Computed values

Within PBEsol, MgPtCuPb [F4̄3m, cubic] (remark: without LO-TO splitting) is found to have a top zone-centre optical mode of 221 1/cm.

dolomite-type BaB₂SnO₆ (-1.5% (0001) biaxial strain) was studied in r2SCAN, where its theoretical minimum direct band gap equals 4.965 eV.

Within optB88-vdW, Mg₂Y [I4/mmm, tetragonal] is found to have a mean atomic volume of 25.6 Å³ per atom. Experiment gives Mg2Y (P63/mmc) a volume of 25.47 Å³/atom (diffraction).

MnPt₂ [Immm, orthorhombic] was studied in MACE-MPA-0 (machine-learned potential) (remark: not the ground state), where its lowest optical phonon frequency at Γ (imaginary shown as negative) equals 80.57 1/cm.